Computed values

When BaSbO2Cl in Cmcm is calculated with GAM, the calculated band gap E_g is 2.90 eV.
We ran DFT (r2SCAN) on Y4BiP2Se in P2/m and found that its calculated band gap E_g is 0.00 eV.
When Ca2CuAuGa in Cm is calculated with hybrid DFT (HSE06), the calculated band gap E_g is 0.00 eV.
When Mg3N2 in R-3c (under 4 GPa) is calculated with DD-RSH-CAM, the calculated band gap E_g is 2.75 eV. In experiments on Mg3N2 (Ia-3) at ambient pressure, the band gap is 2.8 eV.
We ran hybrid DFT (HSE06) on NiAu3Al8 in Pm-3m and found that its calculated band gap E_g is 0.00 eV.
When LaAlGa2 in P-3m1 is calculated with hybrid DFT (HSE06), the calculated band gap E_g is 0.00 eV.
We ran hybrid DFT (HSE06) on BiSO in I4/mmm and found that its calculated band gap E_g is 1.12 eV.
When Fe4Al3 in I4/mmm (+3% uniaxial strain along [001]) is calculated with hybrid DFT (HSE06), the calculated band gap E_g is 0.00 eV.